* CuLaYZn (space group F4̄3m): PBEsol formation energy -0.20 eV per atom
* La3AuAl3Si2 (space group P-62m): PET-OMat-S (machine-learned potential) (remark: without LO-TO splitting) highest zone-center phonon frequency 271 cm⁻¹
* BO₄P (space group F4̄3m): PBEsol (remark: without LO-TO splitting) highest zone-center phonon frequency 1280 cm⁻¹
* KMg4Sb3 (space group P4/mmm): PBEsol bulk modulus 23 GPa
* ramsdellite O₂Ti, at 10 GPa: LDA volume 9.7 Å³ per atom [measured: O2Ti (Pnma) at ambient pressure: volume = 11.43 Å³/atom (diffraction)]
* BiCa₂Mg₂P₂SbSr₂ (space group Cm): HSE06 calculated band gap 1.31 eV
* LuMoN₃ (space group Cmcm): r2SCAN volume 13.0 Å³ per atom
* LaScIn (space group P4/nmm): HISS calculated band gap 0.00 eV
* Rb3Ag2I5 (space group Immm): SevenNet-l3i5+D3(BJ) (machine-learned potential) (remark: without LO-TO splitting) highest zone-center phonon frequency 123 cm⁻¹
* Ba2MgSeO6 (space group Fm-3m): r2SCAN volume 12.6 Å³ per atom
* CaSn₂ (space group P3̄m1): LDA shear modulus (Hill average) 18.47 GPa, Young's modulus (Hill average) 48.55 GPa, elastic constant C11 83.83 GPa, elastic constant C12 39.20 GPa, elastic constant C13 29.49 GPa, elastic constant C33 48.16 GPa
* NaRhS₂ (space group R3̄m): HISS (remark: without LO-TO splitting) highest zone-center phonon frequency 345 cm⁻¹